DFT results

orthorhombic NbW2O8 (space group No. 38) was studied in PBE, where its formation energy from the elements equals -2.28 eV atom⁻¹. tetragonal MnFeNi4Pt2 (space group No. 139) was studied in PET-OMat-S (machine-learned potential), where its formation energy from the elements equals -0.21 eV atom⁻¹. Within r2SCAN, rhombohedral Sn2GeSi (space group No. 160) (remark: doubtful: it includes the strain energy of another functional's geometry) is found to have a formation energy from the elements of 0.20 eV atom⁻¹. Within PBE+D3(BJ), monoclinic Hf3SSe2Te3 (space group No. 8) is found to have a formation energy from the elements of -1.13 eV atom⁻¹. orthorhombic CoPt2Cu (space group No. 47) was studied in PBE, where its formation energy from the elements equals -0.11 eV atom⁻¹. monoclinic Ga4ScAlAs6 (space group No. 8) was studied in PBE, where its formation energy from the elements equals -0.42 eV atom⁻¹. Within PBE, triclinic TaNbV2O10 (space group No. 1) (remark: doubtful: it includes the strain energy of another functional's geometry) is found to have a formation energy from the elements of -2.50 eV atom⁻¹. A 2D slab of monoclinic Hf4ZrSe10 (space group No. 12) (1 ML) was studied in PBE+D3(BJ), where its formation energy from the elements equals -1.23 eV atom⁻¹. tetragonal TiRuGe (space group No. 129) was studied in PBEsol, where its formation energy from the elements equals -0.56 eV atom⁻¹. rhombohedral Sn3SiGe4 (space group No. 146) was studied in r2SCAN, where its formation energy from the elements equals 0.22 eV atom⁻¹. monoclinic ScTaO4 (space group No. 4) was studied in PBEsol, where its formation energy from the elements equals -3.28 eV atom⁻¹. Within SevenNet-l3i5 (machine-learned potential), orthorhombic MgZnF4 (space group No. 65) is found to have a formation energy from the elements of -2.96 eV atom⁻¹. A sheet of GeIn2Te4 (space group R3m) (1 layer) was studied in r2SCAN+rVV10, where its formation energy from the elements equals -0.24 eV atom⁻¹. Within PBEsol, orthorhombic Ga3AsP2 (space group No. 36) is found to have a formation energy from the elements of -0.36 eV atom⁻¹. Within MACE-MPA-0 (machine-learned potential), tetragonal TiNiAl2 (space group No. 139) is found to have a formation energy from the elements of -0.34 eV atom⁻¹. Within r2SCAN+rVV10, monoclinic HfSnS2Se2 (space group No. 10) (remark: doubtful: it includes the strain energy of another functional's geometry) is found to have a formation energy from the elements of -1.07 eV atom⁻¹. Within PBEsol, monoclinic ScGaAl2N4 (space group No. 6) is found to have a formation energy from the elements of -1.25 eV atom⁻¹. Within PBEsol+D3(BJ), In2AlGaO6 (space group R3) is found to have a formation energy from the elements of -2.07 eV atom⁻¹. LaYO3 (space group P3m1) was studied in PBEsol (remark: doubtful: it includes the strain energy of another functional's geometry), where its formation energy from the elements equals -3.55 eV atom⁻¹. monoclinic WMoS2Te2 (space group No. 6) was studied in LDA (remark: doubtful: it includes the strain energy of another functional's geometry), where its formation energy from the elements equals -0.61 eV atom⁻¹. Within PBE, Ba2ZrSnO6 (space group Fm-3m) is found to have a formation energy from the elements of -2.75 eV atom⁻¹. TiFeB2 (space group Pmn21) was studied in SevenNet-l3i5 (machine-learned potential) (remark: not the ground state), where its formation energy from the elements equals -0.64 eV atom⁻¹. Within MACE-MPA-0 (machine-learned potential), orthorhombic Al3InPAs2Sb (space group No. 25) is found to have a formation energy from the elements of -0.35 eV atom⁻¹. Within optB88-vdW, Hf2ZrC3 (space group P-3m1) (remark: doubtful: it includes the strain energy of another functional's geometry) is found to have a formation energy from the elements of -1.07 eV atom⁻¹. beta-Si3N4 was studied in LDA (remark: doubtful: it includes the strain energy of another functional's geometry), where its formation energy from the elements equals -1.62 eV atom⁻¹. When Si3N4 (P63/m) is measured, the formation enthalpy is -828 kJ/mol (powder, 298.15 K, fluorine combustion calorimetry). In2SiGeO7 (space group Cm) was studied in PBEsol+D3(BJ) (remark: doubtful: it includes the strain energy of another functional's geometry), where its formation energy from the elements equals -2.01 eV atom⁻¹. Within MACE-MPA-0 (machine-learned potential), monoclinic HfSnS3Se (space group No. 8) (remark: doubtful: it includes the strain energy of another functional's geometry) is found to have a formation energy from the elements of -0.91 eV atom⁻¹. A 2D slab of monoclinic W2Mo2S7Se (space group No. 6) (1 ML) was studied in PET-OMAD-S+D3(BJ) (machine-learned potential), where its formation energy from the elements equals -0.85 eV atom⁻¹. SnSi2O6 (space group C2) was studied in rSCAN (remark: doubtful: it includes the strain energy of another functional's geometry), where its formation energy from the elements equals -2.46 eV atom⁻¹. Within SevenNet-0 (machine-learned potential), tetragonal Nb8Ni2SnSi (space group No. 89) is found to have a formation energy from the elements of -0.19 eV atom⁻¹. orthorhombic HfScGaAl (space group No. 74) was studied in PBE, where its formation energy from the elements equals -0.40 eV atom⁻¹. C40 NbSi2 (space group P6222) was studied in r2SCAN+rVV10 (remark: doubtful: it includes the strain energy of another functional's geometry), where its formation energy from the elements equals -0.56 eV atom⁻¹. Experiment gives NbSi2 (P6222) a formation enthalpy of -138 kJ/mol (298 K).